- bare (0001)-oriented cobalt surface, surface Co atom (bonded to 9 Co, and to C of the adsorbate; 0.1 Å above the adsorbate-free surface's top heavy atom; one of 2 alike) beside intact adsorbed aniline, coverage 1.19 per nm²: r2SCAN ΔSCF on r2SCAN+rVV10 geometries (remark: its lab check passed, but had no case like this; about the mean of a spin-split line) XPS chemical shift of Co 2p3/2 from the substrate component -0.07 eV, Co 2p3/2 XPS shift due to initial-state effects, measured from the substrate's own peak -0.10 eV, final-state term of ΔEB(Co 2p3/2) relative to the substrate peak 0.03 eV
- Σ21 (541)[-111] symmetric tilt grain boundary in fcc Rh: LAK + Landauer transport (remark: the same calculation in r2SCAN missed its lab check; a lower structure may exist) RA product 0.298 fΩ m², mean electron reflectivity 41.1 %, areal Landauer conductance 1.378 ×10¹⁵ S/m²
- gas-phase reaction InH2(iBu) → InH + isobutane: PBE0-D3(BJ) imaginary frequency of the transition state (absolute value) 875 cm⁻¹, r‡(In···H), breaking 1.710 Å, r‡(In···C), breaking 2.546 Å, dTS(C-H), forming bond 2.033 Å
- AlB2-type TiB2 (space group P6/mmm): rev-vdW-DF2 cell volume per atom 8.5 A^3/atom [expt.: volume = 8.55 Å³/atom (diffraction)]
- diamond cubic Si (space group Fd-3m), C on Si's site next to N on Si's site, charge 0, spin 1/2, about C3v symmetry, nucleus: Si with 4 Si at 2.35 to 2.36 Å, 5.54 Å from the atom with the most spin, mean of 3 alike: DFT-HSE06 (remark: sensitive to the k-mesh) Voronoi spin population of the atom 0.014 electrons, s-projected spin magnetization within the atom's PAW sphere 0.001 electrons, atomic p spin population ρp (PAW sphere) 0.005 electrons
- one P atom filling a single Ni vacancy 5.0 Å beneath the Ni/Si-terminated (010) facet of NiSi, axes b < a < c: BEEF-vdW on rescaled rev-vdW-DF2 geometries (remark: the same calculation in rev-vdW-DF2 missed its lab check on pure metals) substitution energy of P for Ni (P referenced to gas-phase PH3 minus 3/2 H2, Ni to ferromagnetic bulk Ni) 2.71 eV
- amorphous In-Ga oxide (In:Ga = 3:1), In atom (bonded to 6 O at 2.09 to 2.30 Å), defect-free, quenched sample 3: LAK on r2SCAN geometries (remark: such values missed their lab check, which had only other elements; a learned potential made the glass) ¹¹⁵In C_Q 159 MHz
- gaseous PMe2(NCO), name: (isocyanato)dimethylphosphine: CCSD(T)//ωB97X-D3(BJ) (remark: not checked against measurements; the ion is at best metastable; a dipole-bound anion wouldn't show in this basis) EA (adiabatic, anion made up of loosely associated fragments) 0.12 eV
- the second transition state in the aqueous oxidation of the Si-Si bond of Si(SiH3)(SnH3)(OH)-SiH3 (a cluster model of SiGeSn) by HO2⁻, 3 further explicit waters, etchant at 1 mol/L, multistep oxidation; at this point: Si-O forms, Si-Si breaks, O-O breaks and 3 H transfers: ωB97M-V/SMD//B3LYP-D4 Si-Si Wiberg bond order (bond to the leaving group) 0.70, intrinsic atomic orbital partial charge on the central silicon atom 0.43 e, IAO charge on the leaving Si 0.64 e, Si-O Wiberg bond order (forming bond) 0.16
- amorphous In-Ga mixed oxide with a molar In-to-Ga ratio of 1:5, Ga atom (bonded to 4 O at 1.84 to 1.88 Å) (the lower in coupling of 2 such), defect-free, quenched sample 1: LAK on r2SCAN geometries (remark: such values missed their lab check; a learned potential made the glass) ⁷¹Ga C_Q 13.1 MHz
- β-Si3N4 (space group P63/m), Ag on Si's site, with the pure elements as reservoirs: rev-vdW-DF2 with HSE06 band edges (remark: not converged with the cell's size; not checked against measurements) defect formation energy at mid-gap 7.97 eV, ground-state defect charge for EF − EV = Eg/2 -2 e
- Hf-Rh-In compound Hf5Rh2In4 (space group Pbam), r2SCAN structure, axes c < a < b: HSE06 + Boltzmann transport with a constant mean free path (remark: the same calculation in r2SCAN missed its lab check; the mean Hall coefficient's sign depends on the scattering that is assumed; may not be converged; so anisotropic that a polycrystal's value can lie far from the mean) ordinary Hall coefficient R0 at 295 K in a weak field parallel to a (negative for electron-like carriers) -5.62 ×10⁻¹⁰ m³/C, ordinary Hall coefficient R0 at 295 K in a weak field parallel to b (negative for electron-like carriers) -5.12 ×10⁻¹⁰ m³/C, low-field ordinary Hall coeff. (295 K, B ∥ c, n-type negative) 1.08 ×10⁻¹⁰ m³/C, directional mean of the ordinary Hall coefficient for ωcτ ≪ 1 at 295 K (RH < 0 for electrons) -3.22 ×10⁻¹⁰ m³/C
- 4H-SiC (space group P6_3mc), In dopant on a Si site, on the hexagonal site of Si, net spin 1 μB at charge 0 and 0 μB at charge -1: DFT-r2SCAN (remark: from an extrapolated curve; such barriers missed their lab check, and real ones can be far lower) classical hole-capture energy barrier from the crossing of the configuration-coordinate curves, initial charge -1 0.02 eV
- beta-Ga2O3 (space group C2/m), Ge on Ga's site next to interstitial O, in its lowest form at each charge: DFT-r2SCAN (remark: not checked against measurements) lowest principal value of the force dipole tensor at defect charge q = +1, Fermi level at the top of the valence band (positive when it dilates the crystal) 2.5 eV, middle principal elastic dipole moment at charge +1, Fermi level at VBM (sign convention: positive expands the crystal) 8.1 eV, most positive principal value of the elastic dipole tensor for charge state +1, Fermi level pinned at the VBM (positive for an expansive defect) 15.9 eV
- InGaZnO4 in a low-density amorphous state at 4.75 g/cm³, O atom (bonded to 1 In, 1 Ga and 2 Zn; 3.85 Å from the defect) at interstitial H (charge +1; as a hydroxyl; nearest metals Ga at 2.4 Å, In at 2.7 Å, Zn at 2.9 Å, In at 2.9 Å and Zn at 3.2 Å): DFT-r2SCAN (remark: such values missed their lab check; a learned potential made the glass) ¹⁷O quadrupolar coupling constant C_Q 2.76 MHz, asymmetry parameter of the nuclear quadrupole interaction 0.86
- a-In–Ga–Zn–O with cation ratio In:Ga:Zn = 1:3:2, O atom (bonded to 1 In, 1 Ga and 1 Zn; 3.94 Å from the defect) at interstitial H (charge -1; as a hydroxyl; nearest metals Zn at 2.2 Å, Ga at 2.5 Å, Ga at 2.7 Å, In at 2.8 Å and Ga at 3.0 Å): DFT-r2SCAN (remark: such values missed their lab check; a learned potential made the glass; it may ionize in a larger cell; metals trap two of the electrons, and in HSE06 such forms are almost never as stable as charge +1; includes a lasting rearrangement of the glass) ¹⁷O quadrupolar coupling constant C_Q 3.76 MHz, asymmetry parameter of the nuclear quadrupole interaction 0.73
- amorphous In-Zn mixed oxide with a molar In-to-Zn ratio of 1:3, O atom (bonded to 1 In and 3 Zn; 3.03 Å from the defect) at an O vacancy holding two H (charge 0; as two H on metals; the missing O was bonded to 1 In and 3 Zn; nearest metals Zn at 1.9 Å, Zn at 2.1 Å, Zn at 2.2 Å, In at 2.3 Å and Zn at 3.0 Å): LAK on r2SCAN geometries (remark: such values missed their lab check; a learned potential made the glass) ¹⁷O quadrupolar coupling constant C_Q -1.64 MHz
- monoclinic HfO2, defect pair of an Al dopant on a Hf site and H at an interstitial site, net spin 1 μB at charge -1 and 0 μB at charge -2, in a metastable form at charge -1: DFT-r2SCAN (remark: one charge is never the lowest (negative U); it has rearranged away from the named sites; such values missed their lab check) structural relaxation energy of the q = -1 state from the atomic positions of the q = -2 state 1.47 eV, structural relaxation energy of the q = -2 state from the atomic positions of the q = -1 state 1.87 eV
- adsorbed MoO(OH)Cl2 + adsorbed H → adsorbed MoOCl2 + adsorbed H2O on Si-terminated Mo3Si(110): optB88-vdW//rev-vdW-DF2 (remark: this method puts whole depositions too far uphill) reaction energy for separately adsorbed reactants and products 0.26 eV
- bare (0001)-oriented ruthenium surface, Cl atom (bonded to Nb, and to Ru of the surface; one of 2 alike) of intact adsorbed NbCl5, coverage 0.99 per nm²: PBEsol ΔSCF on r2SCAN+rVV10 geometries (remark: its lab check passed, but had no case like this) Cl 2p3/2 XPS peak position on a Fermi-referenced binding-energy scale calibrated with one measured line 198.86 eV
- Cu (111), bare, reaction C2H5S* + H2O → EtSH + OH* at a full inhibitor layer of ethanethiol (bound by EtSH → C2H5S* + ½ H2; 6.1 per nm²), 1.48 nm² cell, gas at 10 Pa: transition-state theory on r2SCAN+rVV10 (remark: this method missed its lab check on layers' densities and losses; a lower path may exist) activation energy for reaction out of the adsorbed state from the Arrhenius equation at 250 °C 0.84 eV, base-10 logarithm of the Arrhenius A factor for reaction from the adsorbed precursor state in s⁻¹ at 250 °C 9.1, log10 k_fwd (k_fwd in s⁻¹, adsorbed reactant) at 250 °C 1.0, lg(k_rev/s⁻¹), T = 250 °C 12.8, log10 of the reactive uptake coefficient at 250 °C -15.5
- a-In–Ga–Zn–O with cation ratio In:Ga:Zn = 1:3:6, Ga atom (neighbours O at 1.85, 1.88, 1.92, 1.98 and 2.04 Å; nearest metal Zn at 2.78 Å; 4.06 Å from the defect) at an O vacancy (charge +1; the missing O was bonded to 2 Ga and 1 Zn; nearest metals Ga at 1.7 Å, Ga at 1.8 Å, Zn at 2.6 Å, Zn at 3.2 Å and Ga at 3.3 Å): LAK on r2SCAN geometries (remark: a learned potential made the glass; this form is never the stable one in HSE06) s-projected atomic spin population (PAW sphere) -0.001 electrons, p-electron spin moment of the atom within its PAW sphere -0.002 electrons, nd↑ − nd↓ in the atom's PAW sphere 0.000 electrons
- a-In–Ga–Zn–O with cation ratio In:Ga:Zn = 5:1:3, O atom (bonded to 2 In and 2 Zn; 3.59 Å from the defect) at interstitial H (charge +1; as a hydroxyl; nearest metals Zn at 2.2 Å, Ga at 2.5 Å, In at 2.7 Å, In at 2.7 Å and In at 2.7 Å): HSE06 on r2SCAN geometries (remark: such values missed their lab check; a learned potential made the glass; the structure isn't a minimum in HSE06) ¹⁷O quadrupolar coupling constant C_Q -1.99 MHz
- Au(111) with a terrace Br coverage of 0.9 nm⁻², etch step *AuBr + *Br → AuBr2(g) (the Au is an adatom, and takes Br from the terrace), 1.16 nm² cell: r2SCAN+rVV10 interatomic Au-Br distance in the activated complex (bond made by the reaction) 3.06 Å, r‡(Au-Br), shorter of two cleaved bonds 2.98 Å, Au-Br distance at the transition state, a bond that the reaction breaks, longer of two 5.23 Å, lower bound on the imaginary frequency of the first-order saddle point 37 cm⁻¹